Computed values

formula; space group; system; functional; volume [Å³/atom]; measured
Cu2SnSe2Te; Imm2, #44; -; MACE-MPA-0 (machine-learned potential); 26; -
Lu2ScAuO6; P-1; -; SevenNet-0 (machine-learned potential); 13; -
ScGa2; P6/mmm, #191; -; GGA-PBEsol; 17; ScGa2 (Imma): volume = 18.06 Å³/atom (diffraction)
Ba2HgAs2; Cmc21, #36; -1.6% isotropic strain within the (001) plane; r²SCAN; 32; -
Pt3Se4; C2/m, #12; -; HSE12s; 20; -
Y3Sc3C2; C2/m, #12; C2/m site ordering, fraction of unlike pairs = 61%; GGA-PBEsol; 22; -
KCaBi; P4/nmm; -; GGA-PBEsol; 40; -
PbSn2S3; P-3m1, #164; -; optPBE-vdW; 26; -